| compound | space group | case | method | average volume per atom [Å3/atom] | lab value |
|---|---|---|---|---|---|
| Ni3Pd3Sn2 | Pmm2 | - | MACE-MPA-0 (machine-learned potential) | 15 | - |
| orthorhombic Sr<sub>2</sub>PtO<sub>2</sub>S<sub>2</sub> | No. 44 | at a pressure of 3 GPa | PET-OMat-S (machine-learned potential) | 19 | - |
| double perovskite Ba<sub>2</sub>MgWO<sub>6</sub> | - | - | optB88-vdW | 14 | volume 13.35 Å³/atom (diffraction) |
| rhombohedral Ta<sub>2</sub>Nb<sub>3</sub>N<sub>5</sub> | No. 166 | at a pressure of 10 GPa | DFT-PBEsol | 10 | - |